compound & symmetry & experiment & theory & result \\
\hline
full-Heusler Co$_2$FeAl & - & Co2FeAl (alloy, Pm-3m): formation enthalpy -90 kJ/mol, or -0.2332 eV/atom (298 K, high-temperature direct synthesis calorimetry) & PBE & heat of formation -0.36 eV per atom \\
K3Ba3VAs4 & P63mc & - & r2SCAN & cell volume per atom 34.3 Å³ per atom \\
PtBrCl & P-1 & - & HSE06+D3 & net magnetization 0.00 μB/atom \\
LaBe$_2$P$_2$ & I4/mmm & - & r2SCAN & heat of formation -0.86 eV per atom \\